Calculated properties

formula, space group, system, theory, remark, result, expt.
β-Al₂TiO₅, Cmcm, -, HSE, -, lattice thermal conductivity along the most conductive direction at 300 K from the Boltzmann transport equation with HSE06 12.55 W/mK, -
MgHgTe2, I-42d, "wavelength: 355, thickness: 2000, diameter: 80, bias: 5, gap: HSE06, bands: hse06", "HSE06, with r2SCAN's spin-orbit correction", -, calculated photodiode band gap 1.31 eV, -
MgFeCrO₄, P4₁22, "temperature: 300, mass of: Mg, mass: 52.0", "Boltzmann equation in r2SCAN+U, with Mg's mass set to 52", -, "average frequency-normalised phonon broadening at 300 K from Boltzmann transport in r2SCAN+U with a modified mass for one element 0.74 %; interband tunnelling share of the lattice thermal conductivity at 300 K (Boltzmann equation, r²SCAN+U, modified mass for one element) 1.60 %; four-phonon scattering fraction for heat-carrying phonons at 300 K (BTE, r2SCAN+U, one element's mass changed) 2.3 %; phonon mean free path at 50% cumulative lattice thermal conductivity at 300 K (BTE, r2SCAN+U, one element's mass changed) 201.6 nm", -
MgCd2ZnSe4, I-4, -, "strained cells' levels (r2SCAN, without spin-orbit coupling)", -, deformation potential constant E_1 for electrons 4.2 eV, -
Zr₄Re₂N, Fd3̄m, -, r²SCAN, -, mean atomic volume 17.1 Å3/atom, -
Mg₃SeS₂, Cc, -, r²SCAN, -, m_e* 0.26 m_0, -
Na₂Mg₂(SO₄)₃, C2/c, -, r²SCAN, -, incompressibility 74 GPa, -
Cu₃InTe₄, P4̄m2, temperature: 300, Boltzmann equation in the hybrid HSE06, "without scattering by electrons; metallic, and in good metals electrons carry most of the heat; the lattice part leaves out scattering by electrons, so may be too high", "average lattice thermal conductivity at 300 K from the Boltzmann transport equation (HSE06) 3.45 W/mK; HSE06-BTE phonon thermal conductivity at 300 K, minimised over all directions 2.34 W/mK; HSE06 Boltzmann-transport lattice thermal conductivity anisotropy (highest/lowest direction) at 300 K 1.71", -
HgZnSeS, R3m, -, G0W0 with spin-orbit coupling, -, calculated E_g 1.18 eV, -
LaAsO4, I41/a, -, r2SCANh, -, electronic contribution to the dielectric constant 3.57; lowest zone-center optical phonon frequency 114 cm⁻¹; ω_max(Γ) with LO–TO splitting 902 cm⁻¹, -
chalcopyrite MgSiAs2, I-42d, -, HSE, -, calculated lowest direct bandgap 1.77 eV, optical gap 1.83 eV (at an unstated temperature)
U₂RuGa₈, P4/mmm, -, "r2SCAN, for the best-conducting or the mean polarisation", above a zero of ε1 at 0.78 eV that is too damped to count, energy of the first plasmon for the polarisation of highest conductivity or averaged over polarisations 14.79 eV, -
Sr₂PtGa, R3m, -, rev-vdW-DF2, -, mean atomic volume 33.0 Å3/atom, -
AgNb₂Se₄, Pmc2₁, -, r2SCAN+rVV10, -, volumetric mass density 6.37 g cm⁻³; signed distance to the hull of all other phases (positive above) 34 meV per atom; atomization energy per atom 4.76 eV atom⁻¹, -
wurtzite MgTe, -, -, HSE06+D3, -, net spin moment 0.00 μB/atom, -
defect chalcopyrite ZnAl₂Te₄, -, -, an optimally tuned hybrid (PBE-based), -, tuned short-range Hartree–Fock exchange fraction 34.7 %; Wannier function spread (tuning orbital) 3.38 Å², -